Al4 B1 Ga1 P6 (P1, #1) | DFT (r2SCAN) | unit cell dimension a: 3.737 angstrom | lattice parameter b: 6.187 angstrom | length of lattice vector c: 9.977 angstrom
lead hafnium tin oxide Pb₂HfSnO₆ (R3, #146), Al atom occupying a Pb lattice site (site 1 of 2), 1/6 substitution | PET-OMat-S+D3(BJ) (machine-learned potential) | substitutional energy: -1.26 eV
Ba2 Ca1 O1 P2 Sr1 (Immm, #71) | DFT (PBEsol) | S-wave velocity of the polycrystalline material: 2.731 km s⁻¹ | elastic Debye temperature θD: 303.4 K | harmonic average of the effective mass of holes over crystal directions: 0.209 m_0
NpAl2 (Fd-3m), neutral N interstitial, 24-atom cell, Np-rich | MACE-MPA-0 (machine-learned potential) | E_form: -1.35 eV
Sr-Zn-Ga-Al compound Sr₂ZnGa₃Al₄ (P4̄m2, #115) | DFT (r2SCAN) | electronic density of states near the Fermi level (within about 0.4 eV): 0.225 states/eV per atom
uranium vanadium oxide UV₂O₆ (P3̄1m, #162), Ga atom occupying a vanadium lattice site, 1/6 substitution | hybrid DFT (HSE06) | total magnetization of the cell: 10 μ_B | highest spin magnetic moment among all atomic sites: 1.344 μ_B
SrLaIr (P21/m), Au substituting for Ir, 1 in 8 | hybrid DFT (HSE06) | substitutional energy: -0.37 eV
Nb2WSe2S4 (Cm) | r2SCAN+D3(BJ) | formation energy per atom: -0.98 eV/atom
Ir-Ga compound Ir₇Ga (Fm3̄m, #225), neutral C interstitial, supercell of 32 atoms | hybrid DFT (HSE06) | electronic density of states near the Fermi level (within about 0.4 eV): 0.549 states/eV per atom
ordered Mg₀.₂₅Cd₀.₇₅S₀.₂₅Se₀.₇₅ (Cm, #8), (010) facet, 6.4 Å thick film | DFT (PBEsol) | calculated energy gap: 2.04 eV
NiAs-type MgSe (P63/mmc), (11-20) surface, 11.5 Å film | hybrid DFT (HSE06) | E_vac − E_CBM: 3.33 eV
Ti3Ta4NbC4 (P3m1), neutral Ta interstitial, 48-atom cell | SCAN+rVV10 | electronic density of states near the Fermi level (within about 0.4 eV): 0.525 states/eV per atom
titanium telluride Ti₂Te₃ (C2/m, #12), (010) facet, 3.7 Å thick film | hybrid DFT (HSE06) | E_vac − E_CBM: 4.34 eV
Hg2 S4 Si1 (I4̄2m, #121), (100) facet, 8.7 Å thick film | PET-OMAD-S+D3(BJ) (machine-learned potential) | surface energy σ: 0.47 J m⁻²
Br1 Cu1 O2 Sr2 (R3̄m, #166), (112̄0) facet, 8.0 Å thick film | r2SCAN+SOC (remark: doubtful: it includes the strain energy of another functional's geometry) | surface energy σ: 0.69 J m⁻²
demicheleite-(Br) (BiSBr) | PBE0@PBE | calculated width of the largest electronic gap close to EF: 3.317 eV | calculated E_LUMO − E_HOMO: 3.317 eV; vs lab value: band gap = 1.95 eV (experimental value quoted from Springer Materials)